ordered In₀.₂Ga₀.₆Al₀.₂Sb in Cm, No. 8, neutral antimony vacancy defect (next to 4 Ga), 30-atom cell, from the pure elements; PBE+D4 (remark: doubtful: it includes the strain energy of another functional's geometry); E_f 2.85 eV
ordered KTa₀.₅Nb₀.₅O₃ in I4mm, No. 107; SevenNet-l3i5 (machine-learned potential) (remark: doubtful: the cell and its end members may not have kept one structure); E_mix (ref. KNbO₃ and KTaO₃, both P4mm) 2.326 meV per atom
PdTeSe(11-20) in P3m1, No. 156, 4.0 Å film; SevenNet-l3i5 (machine-learned potential); E_surf 0.19 J/m2
intermetallic WAl₅ in P6₃22, No. 182, neutral aluminum vacancy defect (site 2 of 3), 36-atom cell, Al-rich; revTPSS (remark: doubtful: it includes the strain energy of another functional's geometry); E_f 2.38 eV
BaMgC2O6 in R-3m, (11-20) surface, 7.6 Å film; r²SCAN; CBM depth below vacuum 2.36 eV
Ba2Ge in Pnma; SCAN; calculated highest occupied to lowest unoccupied eigenvalue gap 0.109 eV
Ti2AlN in P63/mmc, C substituting for N, 1 in 8; GGA-PBE; density of states within about 0.4 eV of the Fermi energy 0.439 states/eV per atom
LuTiB₄ (lutetium titanium boride) in Immm, No. 71; GGA-PBEsol; mean bond length at the Ti site for 12-fold coordination 2.482 Å
intermetallic Ta₈Co₃Ni in P422, No. 89; GGA-PBE; V/N 15.6 Å3/atom
Au in Fm-3m, (111) surface, 12.0 Å film; GGA-PBE; density of states within about 0.2 eV of the Fermi energy 0.312 states/eV per atom
YNbO4 in P21, (100) surface, 10.2 Å film; GGA-PBEsol; E_surf 1.04 J/m2
ordered Hf₀.₅Ti₀.₅O₂ in Pmn2₁, No. 31; MACE-MPA-0 (machine-learned potential); formation enthalpy -3.41 eV atom⁻¹; vs measured: HfTiO4 (orthorhombic alpha-PbO2 type, disordered, Pbcn): formation enthalpy -2034 kJ/mol (powder, 298 K, oxide-melt solution calorimetry with tabulated oxide enthalpies)
wurtzite GaP(10-10) in P6₃mc, No. 186, 10.1 Å film; rev-vdW-DF2; CBM depth below vacuum 3.92 eV; vs measured: GaP (cubic, F-43m): electron affinity 4 eV
ordered MgS₀.₆Te₀.₄(100) in I-4m2, No. 119, 4.3 Å film; GGA-PBE; calculated energy band gap 1.81 eV
intermetallic Ti₅RuAl₁₀ in P4mm, No. 99, hafnium substituting for titanium (site 3 of 5), 10% Hf; r²SCAN; density of states within about 0.4 eV of the Fermi energy 0.479 states/eV per atom
half-Heusler TiNiSi(110), 9.9 Å film; GGA-PBEsol; E_vac − E_VBM 4.19 eV
TlGaTeS in R3m, sheet, 4 layers; PBE+D3(BJ); cleavage energy E_cl 0.33 J/m2
SnO (tin oxide) in Pmn2₁, No. 31, isolated sheet, 3 layers; optB88-vdW; calculated energy band gap 1.78 eV; vs measured: SnO (P4/nmm): optical gap 4.2 eV (nanostructure, 1 layer, electron energy-loss onset)
Pb2Bi2Fe2ZrTiO12 in C2; mBJ (remark: not the ground state; doubtful); hole effective mass (harmonic mean over directions) 0.657 m_e
HfTi₂VSi₄ (hafnium titanium vanadium silicide) in Pmmm, No. 47; GGA-PBE; density of states within about 0.4 eV of the Fermi energy 0.631 states/eV per atom
ordered In₀.₄Al₀.₆As₀.₈Sb₀.₂ in Cm, No. 8, neutral aluminum vacancy defect (site 1 of 3), 30-atom cell, from the pure elements; GGA-PBE; E_f 3.49 eV
WVO4 in Cmmm; GGA-PBE; density of states within about 0.2 eV of the Fermi energy 0.442 states/eV per atom; spin polarisation in the vicinity of the Fermi level 58.92 %; G_H 111.4 GPa; Young's modulus (Voigt–Reuss–Hill average) 285.6 GPa; maximum atom-resolved spin moment 1.674 μB
Zn₃SeTe₂(11-20) in P3m1, No. 156, 8.5 Å film; r²SCAN; nearest-neighbor distance averaged over all atoms 2.505 Å; geometric slab thickness excluding atomic radii 6.984 Å; shortest interatomic distance d_min 2.385 Å
LaMnSi₂ (lanthanum manganese silicide) in Cmcm, No. 63; GGA-PBE; lattice constant a 4.159 Å; b-axis lattice constant 17.73 Å; lattice constant c 4.026 Å; density 5.594 g/cm³; nearest-neighbor distance averaged over all atoms 2.565 Å; shortest interatomic distance d_min 2.372 Å; vs measured: a = 4.191, b = 17.68, c = 4.073 Å (293 K, diffraction, on the paper's own axes)
intermetallic IrCuAl₄ in R-3m, No. 166; r²SCAN; density of states within about 0.4 eV of the Fermi energy 0.343 states/eV per atom
NiWO₄ (nickel tungsten oxide) in P2/c, No. 13, (001) face, 5.0 Å film; PBE+U; total magnetic moment per atom 0.33 μ_B/atom
B₆As(0001) in R-3m, No. 166, 7.9 Å film; r²SCAN; E_vac − E_VBM 5.70 eV
B33 ZrNi(010) in Cmcm, No. 63, 9.9 Å film; GGA-PBEsol; E_surf 1.74 J/m2
ordered Na₀.₂₅Li₁.₇₅O in P-43m, No. 215, cadmium substituting for sodium, 1 in 4; GGA-PBE; calculated largest E_g near the Fermi energy 2.927 eV; calculated highest occupied to lowest unoccupied eigenvalue gap 0.126 eV
CoNi₂Si₆ (cobalt nickel silicide) in P-3m1, No. 164, neutral cobalt on the silicon site (next to 3 Co, 1 Ni and 6 Si), 36-atom cell, from the pure elements; PET-OMat-S (machine-learned potential); E_f 0.82 eV
ordered Ta₀.₂₅Nb₀.₇₅P in C2, No. 5; r²SCAN; lattice constant a 4.715 Å; b-axis lattice constant 11.43 Å; lattice constant c 4.715 Å
intermetallic Cu₃ZnPd₂ in P-3m1, No. 164; GGA-PBEsol; formation enthalpy -0.16 eV atom⁻¹